DFT results

compound & symmetry & case & theory & remark & result & experimental value \\
\hline
InSc4N5 & I4/mmm, No. 139 & (110) slab, slab thickness = 6.8 Å & PBE & - & average distance from each atom to its closest neighbor 2.214 Å; film thickness measured between the outermost atomic centers 4.698 Å; shortest interatomic contact 2.181 Å & - \\
TaAg & P4/nmm & (001) surface, 12.1 Å film & PBEsol & - & work function 4.68 eV & - \\
Ga3PAsSb & Cm, No. 8 & (010) slab, slab thickness = 8.1 Å & PBE0@PBE & - & E_vac − E_CBM 3.41 eV & - \\
Cu4KSe3 & P4/mmm, No. 123 & Ba_K, 1 of 4 replaced & AM05 & - & density of states within about 0.4 eV of the Fermi energy 0.382 states/eV per atom & - \\
PtCoSi4 & R-3m, No. 166 & (11-20) slab, slab thickness = 3.9 Å & LDA & - & work function 4.96 eV & - \\
ZnCdBe2Te3Se & Cm, No. 8 & (010) slab, slab thickness = 4.1 Å & r2SCAN & doubtful: it includes the strain energy of another functional's geometry & E_surf 0.26 J m-2 & - \\
CoNiSi2 & Pmn21 & Zn substituting for Ni, 25% Zn & PBEsol & - & lattice parameter a 3.325 Å; lattice constant b 5.106 Å; lattice parameter c 5.612 Å; average distance from the dopant site to its 10 nearest neighbors 2.518 Å; change in average atomic volume 2.758 % & - \\
Ge3Si4 & P1, No. 1 & Si_Ge^{0} (site 1 of 6), 28-atom supercell & AM05 & - & computed widest band gap in the vicinity of the Fermi level 0.481 eV; computed highest occupied to lowest unoccupied eigenvalue gap 0.481 eV & - \\
MoTiW2Se8 & Pmm2, No. 25 & - & PBE+D3(BJ) & - & E_form -0.67 eV per atom & - \\
CuPt-ordered Ga2AsSb & R3m, No. 160 & (11-20) slab, slab thickness = 10.4 Å & PBEsol & - & E_vac − E_CBM 4.24 eV & - \\
Sc3Y2N5 & C2/m, No. 12 & (100) slab, slab thickness = 14.2 Å & PBEsol & - & E_surf 2.85 J m-2 & - \\
Y3Na3Se5S & Cm, No. 8 & - & TPSS & doubtful: it includes the strain energy of another functional's geometry & E_form -1.85 eV per atom & - \\
HfZrCrN3 & P3m1 & neutral N vacancy (next to 3 Cr and 3 Hf), 36-atom cell, from the pure elements & r2SCAN & doubtful: it includes the strain energy of another functional's geometry & defect formation enthalpy ΔHf 2.92 eV & - \\
WTaS4 & P-6m2, No. 187 & - & vdW-DF & - & density of states within about 0.4 eV of the Fermi energy 0.335 states/eV per atom & - \\
hcp Cd & - & (0001) slab, slab thickness = 5.6 Å & PBEsol & doubtful: the k-mesh, or the interpolation on it, may be too coarse & work function 4.17 eV & Cd (hcp (A3), P63/mmc): work function 4.04 eV (photoelectric) \\
YLa3O6 & P3m1, No. 156 & - & HSE06 & - & computed widest band gap in the vicinity of the Fermi level 5.464 eV; computed highest occupied to lowest unoccupied eigenvalue gap 5.464 eV & - \\
4H-SiC & - & - & PBEsol & - & E_form -0.27 eV per atom & formation enthalpy -66.6 kJ/mol (4H) \\
Al2Ga2N3As & P3m1, No. 156 & - & r2SCAN & - & density of states within about 0.4 eV of the Fermi energy 0.110 states/eV per atom & - \\
Ge3Si3N8 & C2, No. 5 & V_Ge^{0} (site 2 of 2), 28-atom supercell & PBE0 & - & computed widest band gap in the vicinity of the Fermi level 2.053 eV; computed highest occupied to lowest unoccupied eigenvalue gap 2.004 eV; net μ_spin per cell 4 μB; maximum site-projected spin moment 0.521 μB & - \\
Hf2ZrS4Se2 & C2/m & - & PBE+D3(BJ) & - & average layer spacing d_avg 5.879 Å & - \\
AgCuS & Cmcm & (100) surface, 7.8 Å film & PBE & - & ionisation energy 5.55 eV & - \\
NbTa2C3 & P-3m1, No. 164 & (10-10) slab, slab thickness = 8.2 Å & PBE & - & density of states within about 0.2 eV of the Fermi energy 0.344 states/eV per atom & - \\
SnHfS4 & Imma, No. 74 & - & optB88-vdW & doubtful: it includes the strain energy of another functional's geometry & E_form -1.08 eV per atom & - \\
TiHf3Se8 & - & Se_Hf^{0} in a sheet, 36-atom supercell & HSE06 & - & E_vac − E_CBM 4.92 eV & - \\
IrTe2 & C2/m & under +0.75% of biaxial strain in the (11-20) plane & PBE+D3(BJ) & - & lattice parameter a 6.874 Å; lattice constant b 3.913 Å; lattice parameter c 5.330 Å & - \\
Fe2KS3 & Cmcm, No. 63 & - & r2SCAN & doubtful & E_form -0.64 eV per atom & - \\
SiGe & Pm, No. 6 & V_Si^{0} (site 1 of 4), 32-atom supercell & GFN1-xTB (tight binding) & - & computed highest occupied to lowest unoccupied eigenvalue gap 0.000 eV & - \\
NbTiO4 & I-4m2, No. 119 & - & r2SCAN & - & total magnetic moment per atom 0.13 μB per atom & - \\
Zr3WRu2Si3 & Amm2 & (010) surface, 11.8 Å film & PBE & - & density of states within about 0.2 eV of the Fermi energy 0.620 states/eV per atom & - \\
AgO & P4_2/mmc, No. 131 & (101) slab, slab thickness = 8.3 Å & r2SCAN+D3(BJ) & - & computed band-gap energy 0.00 eV & bulk AgO (P21/c): band gap 1.0 eV (lower end of a quoted experimental range) \\
GaAl3N2As2 & Cmm2, No. 35 & - & PBE+D3(BJ) & - & density of states within about 0.4 eV of the Fermi energy 0.157 states/eV per atom & - \\
Hg2K & Imma, No. 74 & (110) slab, slab thickness = 10.8 Å & LDA & doubtful & density of states within about 0.2 eV of the Fermi energy 0.475 states/eV per atom & - \\